1. Mg₂HfZrN₄ [P2/m]: LDA+U hole effective mass (harmonic mean over directions) 0.471 m_e
2. Ca2ScAg4Ge3 [P-4m2]: DFT-PBEsol DOS within ~0.2 eV of EF 0.420 states/eV per atom, Hill shear modulus 26.69 GPa, Hill Young's modulus EH 71.40 GPa, elastic stiffness constant C11 93.29 GPa, elastic stiffness constant C12 62.96 GPa, elastic stiffness constant C13 57.71 GPa
3. elemental nitrogen (N) [Cmcm], under 1.5 GPa: rev-vdW-DF2 electron effective mass m* 1.74 m_e
4. TiSn₃SSe₇ [Pm], biaxially strained by -1.6% in the (001) plane: DFT (LDA) DOS within ~0.4 eV of EF 0.306 states/eV per atom
5. PtP [R3̄m], biaxially strained by -1.5% in the (0001) plane: optB88-vdW DOS within ~0.2 eV of EF 0.566 states/eV per atom, ⟨vF⟩ 5.806 10⁵ m/s
6. TaIr₂ [Fd3̄m]: DFT-PBEsol (remark: without LO-TO splitting) highest-frequency Γ mode without LO–TO splitting 301 cm^-1
7. orthorhombic perovskite calcium zirconium trioxide, biaxially strained by +0.8% in the (010) plane: DFT-r2SCAN strain energy 1.624 meV atom⁻¹, mean biaxial stress (tension positive) 2.754 GPa
8. Y₄TiP₅ [I4/m]: DFT-r2SCAN DOS within ~0.2 eV of EF 0.281 states/eV per atom
9. MgHg3Se3Te [Pmm2]: DFT-HSE06 calculated band gap Eg 0.00 eV
10. TiTaO₄ [Pnc2]: DFT-r2SCAN mass per unit volume 7.191 g/cm^3, ⟨dNN⟩ 1.954 Å
11. Nb3NiO8 [Cm]: r2SCAN+rVV10 net magnetic moment μ 0.17 μB per atom
12. ZnN₃ [P2₁/c]: r2SCAN+D3(BJ) average distance from the Zn site to the atoms in its nearest-neighbour shell 2.111 Å
13. Al₂GeS [I4̄2d]: MACE-MPA-0 (machine-learned potential) Hill shear modulus 23.62 GPa, Hill Young's modulus EH 63.75 GPa, elastic stiffness constant C11 92.40 GPa, elastic stiffness constant C12 63.96 GPa, elastic stiffness constant C13 58.49 GPa, elastic stiffness constant C33 89.40 GPa
14. Co5Cu [P2/m]: DFT-PBEsol formation energy per atom 0.08 eV/atom
15. Sr₃HfTiO₇ [I4mm], biaxially strained by +1.5% in the (110) plane: SevenNet-0 (machine-learned potential) average volume per atom 14.4 A^3/atom
16. LiAgCrO₄ [I4̄]: DFT-r2SCAN threshold energy for strong absorption (10 per micrometer) 1.937 eV, power reflection coefficient at 589 nm 29.17 %, refractive index at 589 nm 3.054, extinction coefficient k at 589 nm 0.901, refractive index at 193 nm 1.799, extinction coefficient k at 193 nm 0.980
17. Li2TeF6 [P-31m], P-31m order with 67% unlike pairs: DFT-PBEsol average volume per atom 11.7 A^3/atom
18. C3H3ClN2O3 [P21/m]: RS-DDH calculated band gap Eg 6.22 eV
19. SrCu2O3 [Pmmn], -3% uniaxial strain along [001]: DFT-HSE06 DOS within ~0.4 eV of EF 0.203 states/eV per atom
20. W [Pm-3n]: DFT-PBEsol DOS within ~0.2 eV of EF 0.363 states/eV per atom, Hill shear modulus 143.3 GPa, Hill Young's modulus EH 373.6 GPa, elastic stiffness constant C11 622.3 GPa, elastic stiffness constant C12 165.2 GPa, elastic stiffness constant C44 103.8 GPa [measured: W (Im-3m): shear modulus = 150 GPa (soft), Young's modulus = 400 GPa (bulk)]
21. cubic dimagnesium silicide, uniaxial strain ε = +0.8% along [111]: DFT-r2SCAN (remark: without LO-TO splitting) highest-frequency Γ mode without LO–TO splitting 287 cm^-1 [measured: unstrained Mg2Si (Fm-3m): highest zone-centre phonon = 266.9 cm⁻¹ (300 K, infrared-active TO mode)]
22. HfWZr₂C₄ [R3̄m]: DFT-PBEsol average volume per atom 11.9 A^3/atom
23. ZrSiSe₄ [I4₁/amd]: DFT-r2SCAN elastic stiffness constant C13 49.55 GPa, elastic stiffness constant C33 193.2 GPa, elastic stiffness constant C44 36.18 GPa, ν_VRH 0.292, polycrystalline longitudinal sound velocity 4.931 km/s, polycrystalline shear wave velocity 2.671 km/s
24. K₂NbVS₄ [P6̄m2]: DFT-PBEsol (remark: doubtful: the gap is so narrow that the bands may be inverted) hole effective mass (harmonic mean over directions) 0.652 m_e
25. VRuCoIn [P4mm]: PET-OMat-S (machine-learned potential) lowest optical-branch frequency at the BZ center (negative for an imaginary mode) 114.8 cm^-1
26. Sr2NiO3Br [P4/nmm]: r2SCAN+rVV10 average volume per atom 16.1 A^3/atom
27. Ba₂SH₂ [I4/mmm]: DFT-PBEsol B0 41 GPa
28. YAB (YAl3B4O12) [R32]: DFT-HSE06 calculated lowest direct band-gap energy E_dir 7.472 eV [measured: optical gap = 7.5 eV (ultraviolet transmission cutoff)]
29. CaAsP2 [P-1]: DFT-r2SCAN hole effective mass (harmonic mean over directions) 0.460 m_e, Hill shear modulus 31.87 GPa, Hill Young's modulus EH 79.73 GPa, ν_VRH 0.251, polycrystalline longitudinal sound velocity 5.314 km/s
30. Sb₃Al₅PAs₇ [Pm]: DFT-r2SCAN mean distance d_avg of the 4 nearest atoms from the Sb site 2.785 Å
31. Np2S5 [P42/nmc]: DFT-r2SCAN calculated band gap Eg 0.00 eV
32. V₂Pt₃ [Cmcm]: DFT-HSE06 DOS within ~0.2 eV of EF 0.652 states/eV per atom